Computed values

When Mg2GaIn3O8 in #166 is calculated with HSE06@PBE, the theoretical E_gap is 3.54 eV.
We ran r2SCAN on Li3Mn4NiO8 in #12 and found that its magnetization M is 0.19 μB/atom.
When Sc5AlIn2N8 in P2 (-2.25% biaxial strain in the (001) plane, other dimensions held) is calculated with PBE, the conduction-band effective mass is 0.44 m_e.
We ran PBE on ScZnAlC2 in #115 (pressure: 6 GPa) and found that its mean atomic volume is 13.0 A^3/atom.
We ran PBE on Cr2HfZrN4 in #65 and found that its theoretical E_gap is 0.00 eV.
When Sn2SSe3 in #164 (-1.5% (0001) biaxial strain) is calculated with PBE+D3(BJ), the energy difference ΔE with respect to the unstrained lattice is 4.448 meV/atom and the mean biaxial stress (tension positive) is -1.942 GPa.
When CoAl in Pm-3m (on the lattice of RhAl) is calculated with LDA, the DOS near EF (about ±0.2 eV) is 0.612 states/eV per atom, the ⟨vF⟩ is 2.717 10⁵ m/s and the largest single-site spin moment (m_max) is 0.000 μB.
We ran PBE on L12 Pt3Ga (using the Pt3Al cell parameters) and found that its nearest-neighbor distance averaged over all atoms is 2.772 Å and its average distance from the Ga site to its 12 nearest neighbors is 2.772 Å.
When thallium monochloride in #225 is calculated with PBE+SOC, the incompressibility is 18 GPa. When TlCl (cubic, Pm-3m) is measured, the bulk modulus is 23.6 GPa (single crystal, 293 K, from single-crystal elastic constants).
When Gd4CoPb8 in #25 is calculated with PBE+U, the magnetization M is 2.23 μB/atom.
When gallium mononitride is calculated with PET-OMat-S (machine-learned potential) (remark: without LO-TO splitting), the ω_max(Γ) is 669 cm⁻¹. As measured, it has a highest zone-centre phonon of 692 cm⁻¹ (300 K, inelastic x-ray scattering).
We ran PET-OMAD-S (machine-learned potential) on Sn4S5Se3 in #8 (remark: doubtful: it includes the strain energy of another functional's geometry) and found that its formation energy from the elements is -0.39 eV per atom.
When SnGeSi2O8 in #35 is calculated with LAK, the theoretical min. direct gap is 3.502 eV.
We ran PBEsol on Na3N in P6/mmm (+1.12% shear strain between [0001] and [1-100]) and found that its energy difference ΔE with respect to the unstrained lattice is 0.075 meV/atom and its shear stress is 0.109 GPa.
We ran r2SCAN on Al5P2As3 in #119 (uniaxial [100] strain of -1%) and found that its theoretical min. direct gap is 1.887 eV.
When AgNiSb in Pna21 is calculated with PBE, the cell length a is 5.099 Å, the cell length b is 11.96 Å and the c-axis length is 7.229 Å.
We ran PW91 on a 2D sheet of GeBiInTe4 (uniaxial Δa/a0 = +1.2%, with a the shortest lattice vector) and found that its theoretical E_gap is 0.00 eV.
When α-potassium acid fluoride (+1.5% [110] uniaxial strain, lateral dimensions fixed) is calculated with HSE06+D3(BJ), the theoretical E_gap is 9.30 eV.
When Ag3ClBr2 in #164 is calculated with PBE+D4, the lowest optical-branch frequency at the BZ center (negative for an imaginary mode) is 37.15 cm⁻¹.
We ran vdW-DF-cx on AuSe2NbO7 in #63 and found that its mean atomic volume is 13.8 A^3/atom.
When indium trifluoride in #221 is calculated with GW (G₀W₀@PBEsol), the theoretical min. direct gap is 7.693 eV. In experiments on InF3 (R-3c), the band gap is 8.2 eV.
When SrScCu10 in #191 (pressure: 16 GPa) is calculated with PBE, the cell length a is 4.847 Å, the c-axis length is 7.929 Å, the density is 7.906 g/cm3, the nearest-neighbor distance averaged over all atoms is 2.476 Å, the minimum first-shell coordination distance d_min of Cu is 2.401 Å and the maximum first-shell Cu–neighbour separation r_max is 2.452 Å.
We ran rev-vdW-DF2 on MoTe2 in Pa-3 (at 1.5 GPa) and found that its magnetization M is 0.66 μB/atom.
When zinc-blende SiGe in F-43m (+0.8% biaxial strain in the (110) plane) is calculated with PBEsol, the density is 3.890 g/cm3, the nearest-neighbor distance averaged over all atoms is 2.404 Å, the minimum first-shell coordination distance d_min of Ge is 2.404 Å, the maximum first-shell Ge–neighbour separation r_max is 2.413 Å and the relative change in the (110) interplanar spacing is -0.360 %.
We ran r²SCAN+rVV10 on TaNbP2 in #25 and found that its DOS near EF (about ±0.2 eV) is 0.165 states/eV per atom.
When ZrWN2 in #164 is calculated with PBEsol, the lowest optical-branch frequency at the BZ center (negative for an imaginary mode) is 161.4 cm⁻¹.
We ran PBE on Ba2ZrSnO6 in #123 and found that its density is 6.460 g/cm3, its nearest-neighbor distance averaged over all atoms is 2.275 Å, its cell length a is 5.939 Å, its c-axis length is 4.231 Å and its average distance from the Sn site to its 6 nearest neighbors is 2.101 Å.
When A-gadolinium sesquioxide is calculated with rigid-ion Morse (force field) (remark: without LO-TO splitting), the ω_max(Γ) is 496 cm⁻¹. Experiment gives Gd2O3 (Ia-3) a highest zone-centre phonon of 569 cm⁻¹ (powder, Raman).
We ran PBEsol on ZrCoAs in #216 and found that its theoretical min. direct gap is 1.953 eV.
We ran HSE06 on a 2D sheet of HfSnS2Se2 (uniaxial ΔL/L0 = -3% along the in-plane direction orthogonal to a shortest lattice vector) (remark: doubtful) and found that its electron affinity is 5.99 eV.
We ran PW91 on Zr2PbO3 in #187 (pressure: 9 GPa) and found that its DOS near EF (about ±0.2 eV) is 0.516 states/eV per atom.
We ran r2SCAN on tetragonal hafnium(IV) oxide and found that its incompressibility is 203 GPa. As measured, HfO2 (PbCl2 type, Pnma) has a bulk modulus of 340 GPa.